DFT results

With PBEsol, we obtain for InCuO (Cmme, #67) (remark: doubtful) a lattice parameter b of 8.508 angstrom and a lattice parameter c of 4.038 angstrom.
With r²SCAN, we obtain for In4S3Se3 (R32, #155) a formation energy of -0.7 eV atom⁻¹.
With r²SCAN, we obtain for AgBSi (P63/mmc, #194) a calculated Eg of 0.0 eV.
With PBE, we obtain for Mg2AsBr (R-3m) (+1% biaxial strain in the (10-10) plane, other dimensions held) a calculated smallest valence-to-conduction band gap at the same k-point of 0.777 eV.
Calculations on rock-salt TiN (Fm-3m, #225) (+1.5% biaxial strain parallel to (001)) with r²SCAN+rVV10 yield a lowest ω_opt(Γ) (< 0 if imaginary) of 485.0 cm-1.
With PBEsol, we obtain for Co3NiSi8 (Pm-3m, #221) a formation energy of -0.6 eV atom⁻¹.
With PBEsol, we obtain for In3Ga2AlSb6 (Cm, #8) (-0.75% biaxial strain parallel to (001)) a lattice parameter a of 23.07 angstrom, a lattice parameter b of 4.444 angstrom, a lattice parameter c of 7.772 angstrom, a density ρ of 5.479 g cm⁻³, a nearest-neighbor distance averaged over all atoms of 2.698 angstrom and a d_min(Al–first shell) of 2.646 angstrom.
With HSEsol, we obtain for RbBa4Sb3O (I4/mcm, #140) a calculated smallest valence-to-conduction band gap at the same k-point of 1.664 eV.
With revPBE, we obtain for MnRuCo2Pb2 (P-3m1, #164) (ε_[1-100] = -0.75%, uniaxial) a magnetic moment of 0.9 μB/atom.
Calculations on GaVC2 (P63mc, #186) with PBEsol yield a hole effective mass (harmonic mean over directions) of 0.507 m_e.
Calculations on NbVC (P3m1) (+4.5% biaxial strain in the (11-20) plane, other dimensions held) with PBE yield a D(E) averaged from about 0.2 eV below to about 0.2 eV above EF of 0.579 states/eV per atom.
Calculations on LiHV2O6 (R3, #146) with r²SCAN yield a formation energy of -2.1 eV atom⁻¹.
Experimentally, In3P2Sb (alloy, F-43m) has a highest zone-centre phonon of 295 cm⁻¹ (film, room-temperature Raman scattering). Calculations on In3P2Sb (I-4m2) (at 1.5 GPa) with SevenNet-l3i5 (machine-learned potential) (remark: without LO-TO splitting) yield a highest phonon wavenumber at q = 0 (without LO–TO splitting) of 324 cm-1.
Calculations on GaIn6P7 (R3m, #160) with MACE-MPA-0 (machine-learned potential) yield a formation energy of -0.2 eV atom⁻¹.
Calculations on cubic HfO2 with PBE yield a conduction-band effective mass of 0.85 m_e.
Experimentally, unstrained ZrAl (Cmcm) has a band gap of 0 eV (metallic, no gap). With LDA, we obtain for ZrAl (P4/mmm, #123) (ε_[001] = -1.6%, uniaxial) a calculated Eg of 0.0 eV.
Calculations on a sheet of GaSbSe3 (+3% in-plane biaxial strain) with PBE yield an E_strain of 15.99 meV atom⁻¹ and a mean in-plane stress (σxx + σyy)/2 (negative in compression) of 3.672 N/m.
Calculations on W3MoSe6Te2 (Pmm2) (+2% uniaxial strain along [001]) with LDA (remark: doubtful: the k-points may have missed a band edge, or a crossing of bands) yield a conduction-band effective mass of 0.61 m_e.
Calculations on trigonal BaSi2 (P-3m1, #164) (-1.5% biaxial strain parallel to (0001)) with PET-MAD-S 1.6 (machine-learned potential) yield a lowest ω_opt(Γ) (< 0 if imaginary) of 132.9 cm-1.
Calculations on InGa3O6 (R3, #146) (ε = -2.25% along [0001], all other strain components zero) with PBEsol yield a conduction-band effective mass of 0.21 m_e.
Calculations on a sheet of PbSiSe2Te with LDA yield a calculated Eg of 0.0 eV.
With PBEsol, we obtain for CdZnS2 (P3m1, #156) (ε_[1-100] = -2.4%, uniaxial) a lattice parameter a of 3.873 angstrom, a lattice parameter c of 6.548 angstrom, a density ρ of 4.642 g cm⁻³, a nearest-neighbor distance averaged over all atoms of 2.363 angstrom, a d_min(Zn–first shell) of 2.311 angstrom and a longest center-to-vertex distance in the Zn coordination polyhedron of 2.374 angstrom.
Calculations on SnSiS4 (P-3m1) with LDA yield a density ρ of 1.665 g cm⁻³, a nearest-neighbor distance averaged over all atoms of 2.230 angstrom, a lattice parameter a of 7.041 angstrom, a lattice parameter c of 12.78 angstrom and an average distance from the S site to its first coordination shell of 2.238 angstrom.
With PBE, we obtain for WMoIrO9 (P4mm) (remark: doubtful: it includes the strain energy of another functional's geometry) a formation energy of -1.5 eV atom⁻¹.